1. CdO [Pm-3m], at 12 GPa: hybrid DFT (HSE06) volume 11.4 Å³/atom [observed: CdO (Fm-3m) at ambient pressure: volume 12.94 Å³/atom (diffraction)]
2. Tl3Pt2 [P-3m1]: AM05 elastic constant C33 182.5 GPa, elastic constant C44 31.48 GPa, Poisson's ratio (Hill average) 0.376, longitudinal speed of sound in a polycrystal 2.937 km/s, transverse speed of sound in a polycrystal 1.308 km/s, elastic Debye temperature 157.1 K
3. Sn3S2SeTe3 [R3]: r²SCAN+D3(BJ) density of states within about 0.2 eV of the Fermi level 0.186 states/eV per atom
4. ScCaS2 [R-3m]: mBEEF formation energy -2.14 eV/atom
5. Ga4AlInN6 [Cmmm], +1.6% uniaxial strain along [001], other dimensions held: hybrid DFT (HSE06) computed band gap 1.33 eV
6. PdP2 [Pa-3]: rSCAN volume 15.7 Å³/atom
7. Co2Pd2Cu [I4mm]: DFT (PBEsol) density 10.61 g/cm³, mean distance to the nearest neighbour 2.495 Å, lattice constant a 2.643 Å, lattice constant c 17.66 Å, mean distance from the Cu site to its 12 nearest neighbours 2.584 Å
8. Ag2Au4Y [I4/mmm], -2% isotropic strain within the (001) plane: DFT (PBEsol) density of states within about 0.2 eV of the Fermi level 0.516 states/eV per atom, energy relative to the unstrained cell 9.242 meV/atom, mean in-plane stress, positive in tension -4.188 GPa
9. Mg4Cd4Te3SSe4 [P1]: DFT (PBEsol) volume 23.1 Å³/atom
10. MnB [Cmcm], -1.6% isotropic strain within the (010) plane: PET-OMat-S (machine-learned potential) volume 8.1 Å³/atom [observed: unstrained MnB (Pnma): volume 8.59 Å³/atom (300 K, diffraction)]
11. ordered Ba0.5Sr0.5ZnSn [P-3m1], -2.4% isotropic strain within the (0001) plane: MACE-MPA-0 (machine-learned potential) energy relative to the unstrained cell 8.971 meV/atom, mean in-plane stress, positive in tension -2.164 GPa
12. Na3LiO4 [Amm2]: DFT (PBEsol) (remark: without LO-TO splitting) highest zone-center phonon 861 cm-1
13. AmCl3 [P63/m]: MS0 magnetic moment 1.50 μB/atom
14. Mo3Mg2O8 [C2/m]: hybrid DFT (HSE06) volume 10.8 Å³/atom [observed: Mo3Mg2O8 (P63mc): volume 10.93 Å³/atom (293 K, diffraction)]
15. Hf2S [P63/mmc], +2.25% shear strain between [0001] and [11-20]: WC (remark: doubtful) density of states within about 0.2 eV of the Fermi level 0.474 states/eV per atom
16. Mg2V2O7 [C2/m]: AK13 (remark: doubtful) electron effective mass 2.59 m_e